{"compound": "Ca2LiGe3Al4", "space_group": "P-4m2", "method": "mBEEF", "average DOS within approximately ±0.2 eV of the Fermi level [states/eV per atom]": 0.386}
{"compound": "zinc-blende CdSe", "space_group": "F-43m", "system": "+0.8% biaxial strain in the (110) plane", "measured": "unstrained CdSe (P63mc): volume = 28.05 Å³/atom (diffraction)", "method": "HSE06", "mean atomic volume [Å³/atom]": 29.3}
{"compound": "Mn2CSb", "space_group": "P63/mmc", "method": "PBEsol", "mean atomic volume [Å³/atom]": 12.6}
{"compound": "UPtIn", "space_group": "P-62m", "system": "+3% biaxial strain in the (10-10) plane", "method": "SevenNet-l3i5 (machine-learned potential)", "mean atomic volume [Å³/atom]": 22.4}
{"compound": "Pb2FeAsO6", "space_group": "Fm-3m", "method": "HSE06", "remark": "not the ground state", "magnetization M [μ_B/atom]": 0.50}
{"compound": "RbFeSe2", "space_group": "C2/c", "method": "SCAN0", "magnetization M [μ_B/atom]": 0.00}
{"compound": "Nb4Ru4CN3", "space_group": "P-1", "method": "r²SCAN+rVV10", "average DOS within approximately ±0.4 eV of the Fermi level [states/eV per atom]": 0.572, "energy relative to the ordered I4mm structure [meV/atom]": -7.246}
{"compound": "CrFe5Al4", "space_group": "P4/mmm", "method": "MACE-MPA-0 (machine-learned potential)", "bulk modulus [GPa]": 141}
{"compound": "MnRh2Al", "space_group": "P4/mmm", "method": "HSE06", "average DOS within approximately ±0.2 eV of the Fermi level [states/eV per atom]": 0.248, "degree of spin polarisation around E_F [%]": 3.00, "largest single-site spin moment (m_max) [Bohr magnetons]": 4.241}
{"compound": "MnNi6", "space_group": "C2/m", "method": "PBEsol", "mean atomic volume [Å³/atom]": 10.6}
{"compound": "Mo2ReSnS8", "space_group": "Pmm2", "system": "Pmm2 order with 0% unlike pairs", "method": "HSE06+D3(BJ)", "remark": "doubtful: it includes the strain energy of another functional's geometry", "ΔE relative to the Pmm2 ordered structure (57% unlike pairs) [meV/atom]": -92.25}
{"compound": "Hf2Ge", "space_group": "I4/mcm", "system": "+1.5% uniaxial strain along [110]", "method": "HSE06", "mean atomic volume [Å³/atom]": 19.5}
{"compound": "Li2O", "space_group": "Pnma", "system": "+1.5% biaxial strain in the (100) plane", "measured": "unstrained Li2O (Fm-3m): volume = 8.22 Å³/atom (diffraction)", "method": "PBEsol", "mean atomic volume [Å³/atom]": 7.8}
{"compound": "ordered Zr0.5Ti0.5Se3", "space_group": "P-1", "method": "HSE06+D3(BJ)", "formation energy from the elements [eV atom⁻¹]": -1.11}
{"compound": "MgPSe3", "space_group": "R-3", "method": "LDA", "hole conductivity effective mass (directional harmonic mean) [m0]": 0.801}
{"compound": "Nb2TiVO8", "space_group": "Cmmm", "method": "r2SCAN", "mean atomic volume [Å³/atom]": 11.1}